PET-OMat-S (machine-learned potential) run on Hf3ZrN4 (I4/mmm) finished: volume per atom = 12 Å³/atom
WC run on HfSi₃O₈ (C2), +0.8% [001] uniaxial strain finished: electron band mass = 0.73 mₑ
PET-OMat-S+D3(BJ) (machine-learned potential) run on t-HfO₂, P = 9 GPa finished: min. optical phonon freq. at Γ (imag. as negative) = 115.3 cm⁻¹
rev-vdW-DF2 run on PbGe₃S₂Se₂ (Imm2) finished: calculated minimum direct band gap = 0.340 eV
DFT (PBE) run on Tb2FeGa8 (P4/mmm) finished: a-axis length = 4.250 Å, lattice parameter c = 11.22 Å
DFT (PBEsol) run on PtAg (P6₃/mmc) finished: volume per atom = 16 Å³/atom
PET-OMAD-S (machine-learned potential) run on WCu (P4/mmm), -3% (001) biaxial strain finished: min. optical phonon freq. at Γ (imag. as negative) = 142.6 cm⁻¹
rSCAN run on SnMoSe₄ (P3m1) finished: calculated band-gap energy = 0.0 eV
DFT (r2SCAN) run on elpasolite (K₂NaAlF₆), +2% (111) biaxial strain (remark: without LO-TO splitting) finished: maximum zone-center phonon frequency (no LO-TO splitting) = 579 cm⁻¹; vs observed: unstrained K2NaAlF6 (Fm-3m): highest zone-centre phonon 590 cm⁻¹ (infrared band)
HSE06@PBE run on Ga₅AlN₆ (Cm) finished: calculated band-gap energy = 3.3 eV
DFT (PBE) run on double perovskite MgBa₂TeO₆ finished: E_f = -2.3 eV atom⁻¹
hybrid DFT (HSE06) run on 3C-AlN finished: calculated band-gap energy = 4.6 eV; vs observed: band gap 5.34 eV (zinc blende, indirect)
DFT (r2SCAN) run on HfSiC2 (P3m1) finished: electron band mass = 0.76 mₑ
DFT (PBEsol) run on RuAsP (Pmn2₁) finished: arithmetic mean of the Voigt and Reuss shear moduli = 128.8 GPa, modulus of elasticity (Hill average) = 314.3 GPa, Hill-averaged Poisson ratio = 0.220, longitudinal wave velocity of the polycrystalline aggregate = 6.946 km s⁻¹, vt (polycrystal) = 4.163 km s⁻¹
DFT (PBE) run on ZrTiO4 (Pc), +1.5% uniaxial strain along [100], other dimensions held (remark: doubtful) finished: hole effective mass mh* harmonically averaged over directions = 2.699 mₑ
MACE-MPA-0 (machine-learned potential) run on Ru₄CuAl₅ (P6̄m2) finished: E_f = -0.4 eV atom⁻¹
DFT (PBEsol) run on Pb2SSe (P2/m), +1% biaxial strain in the (010) plane (remark: without LO-TO splitting) finished: maximum zone-center phonon frequency (no LO-TO splitting) = 207 cm⁻¹
DFT (LDA) run on Y₃GaP₄ (Pm3̄m), with the lattice vectors of Y₃InP₄ (remark: doubtful) finished: density of states within about 0.2 eV of the Fermi energy = 0.315 states/eV per atom
MACE-MPA-0 (machine-learned potential) run on Ta₂RuN₃ (P6̄) (remark: without LO-TO splitting) finished: maximum zone-center phonon frequency (no LO-TO splitting) = 553 cm⁻¹
DFT (PBE) run on RuCoNi₂Si₈ (P4/mmm) finished: a-axis length = 5.524 Å, lattice parameter c = 5.381 Å, crystallographic density Dx = 5.077 g cm⁻³, avg. NN distance rNN = 2.342 Å
DFT (LDA) run on FePdNi6 (P4/mmm) finished: net magnetic moment μ = 0.8 μB/atom
hybrid DFT (HSE06) run on Sn₃S₂Se₄ (P3̄m1) finished: calculated minimum direct band gap = 1.580 eV
DFT (r2SCAN) run on Zn₄STe₂Se (Pmm2) finished: electron band mass = 0.15 mₑ
HSE06@PBE run on Sn₄GeSiO₈ (P3m1) finished: calculated minimum direct band gap = 2.336 eV